Sr8Mn15AgSb16 (Cm) by r²SCAN+rVV10 → ΔE$_f$ -0.65 eV/atom
Mg$_4$Ga$_7$AlSn$_4$N$_{16}$ (I$\bar{4}$, No. 82) by r²SCANh → ΔE$_f$ -0.60 eV/atom
Cu$_2$HgSe$_3$ (copper mercury selenide) (R3m, No. 160) by r²SCAN+rVV10 → ΔE$_f$ -0.08 eV/atom
antifluorite distrontium silicide by r2SCAN meta-GGA → ΔE$_f$ -0.46 eV/atom; vs observed: Sr2Si (Pnma): formation enthalpy = -119.1 kJ/mol (powder, 298 K, Knudsen effusion mass spectrometry and weight loss)
PbPtS (lead platinum sulfide) (P2$_1$3, No. 198) by r2SCAN meta-GGA → ΔE$_f$ -0.46 eV/atom
AgIn2AlAs2Te2 (P-4m2) by r²SCAN+rVV10 → ΔE$_f$ -0.37 eV/atom
CaLa$_2$HfO$_6$ (calcium lanthanum hafnium oxide) (R$\bar{3}$, No. 148) by HSE06 hybrid DFT → ΔE$_f$ -3.47 eV/atom
GaGeS (P$\bar{3}$m1, No. 164) by r²SCAN+rVV10 → ΔE$_f$ -0.47 eV/atom
NaIrO$_3$ (sodium iridium oxide) (Cmcm, No. 63) by r2SCAN meta-GGA → ΔE$_f$ -1.19 eV/atom
Hf3Zr5N8 (R-3m) by DFT-LDA → ΔE$_f$ -2.13 eV/atom
barium cyanamide (BaCN$_2$) (R$\bar{3}$c, No. 167) by r2SCAN meta-GGA → ΔE$_f$ -0.89 eV/atom; vs observed: BaCN2 (phase not stated): formation enthalpy = -63.6 kcal/mol, or -0.689 eV/atom (298 K)
ThAl$_2$ intermetallic (P6$_3$/mmc, No. 194) by r²SCAN+rVV10 → ΔE$_f$ -0.45 eV/atom; vs observed: ThAl2 (P6/mmm): formation enthalpy = -140 kJ/mol, or -0.485 eV/atom (298 K, direct synthesis calorimetry)
KScO2 (R-3m) by r2SCAN meta-GGA → ΔE$_f$ -3.02 eV/atom
CaCdGa (C2/m) by r²SCAN+rVV10 → ΔE$_f$ -0.48 eV/atom
BaCaHf$_7$O$_{16}$ (barium calcium hafnium oxide) (R3, No. 146) by r²SCAN0 → ΔE$_f$ -3.78 eV/atom
hafnium oxide (HfO$_2$) (P$\bar{4}$3m, No. 215), nonmagnetic calculation by r²SCAN0 → ΔE$_f$ -3.83 eV/atom; vs observed: HfO2 (phase not stated): formation enthalpy = -271 kcal/mol (298 K)
Be15InGe16P32 (P-4) by HSE06 hybrid DFT → ΔE$_f$ -0.31 eV/atom
Nd3Ir (Pnma) by r2SCAN meta-GGA → ΔE$_f$ -0.51 eV/atom
Tb$_3$CoO$_6$ (terbium cobalt oxide) (Cmc2$_1$, No. 36) by r2SCAN meta-GGA → ΔE$_f$ -3.21 eV/atom
CuGe$_3$S$_8$F$_{48}$ (C2/m, No. 12) by r²SCAN+rVV10 → ΔE$_f$ -1.98 eV/atom
Hg$_4$SeS$_3$ (Pmn2$_1$, No. 31) by r²SCAN+rVV10 → ΔE$_f$ -0.20 eV/atom
scandium niobate (ScNbO$_4$) (P2$_1$/c, No. 14) by HSE06 hybrid DFT → ΔE$_f$ -3.20 eV/atom
Sr$_3$W$_2$O$_9$ (strontium tungsten oxide) (C2/c, No. 15) by r²SCANh → ΔE$_f$ -2.90 eV/atom
Ba2CoO4 (Pnma) by HSE06 hybrid DFT → ΔE$_f$ -2.12 eV/atom